Computed values

Compound  Symmetry  System  Functional  Result  observed
ordered W0.5Mo0.5N  #156  under biaxial strain of -4.5% in the (0001) plane  r2SCAN  average DOS within approximately ±0.2 eV of the Fermi level 0.610 states/eV per atom  -
wurtzite ZnS  #186  +0.5% [0001] uniaxial strain  PBEsol  energy relative to the unstrained structure 0.091 meV per atom; uniaxial stress (tension positive) 0.613 GPa  -
Sc3InN4  C2/m  C2/m order with 46% unlike pairs  r2SCAN  formation energy from the elements -1.6 eV per atom  -
NaCl-type AgF  -  -  PBE+D3  V/N 16 Å^3/atom  volume 14.89 Å³/atom (diffraction)
SnCdZn2O4  #1  -  PBE  V/N 15 Å^3/atom  -
Mg2BiSbN4  I-4m2  -  PET-OMat-S (machine-learned potential)  formation energy from the elements 0.1 eV per atom  -
Li3NbS4  #215  -  PBE  V/N 28 Å^3/atom  -
In2GaAl3N6  #8  under biaxial strain of +1.5% in the (001) plane  HSE06@PBE  calculated band gap 2.8 eV  -
PtTa2P3F3  Cm  -  HSEsol  calculated band gap 0.8 eV  -
AlAs  F-43m  on the lattice of AlP  HSE06  calculated band gap 2.0 eV  unstrained AlAs (F-43m): band gap 2.2 eV (0 K)
Mo2PtAg  #25  -2.4% [010] uniaxial strain  vdW-DF-cx  average DOS within approximately ±0.2 eV of the Fermi level 0.549 states/eV per atom  -
Sn2Si3C4Ge  P3m1  -  rev-vdW-DF2  unit cell dimension a 3.168 Å; unit-cell parameter c 16.80 Å; theoretical density 5.030 g/cm3; mean nearest-neighbour distance 2.042 Å  -
ordered InGa0.5Al0.5O3  #187  -  PBEsol  unit cell dimension a 3.293 Å; unit-cell parameter c 11.98 Å; theoretical density 6.230 g/cm3; mean nearest-neighbour distance 1.964 Å; shortest In nearest-neighbour distance 2.182 Å; maximum first-shell bond length around indium 2.183 Å  -
Ti3RuFe4C2  P4/mbm  -  PBE  magnetic moment per atom 0.0 μB/atom  -
NbCo  #187  -  LDA  magnetic moment per atom 0.2 μB/atom  -
TiVO4  #119  relaxed from the Imm2 structure  PBEsol  magnetic moment per atom 0.2 μB/atom  -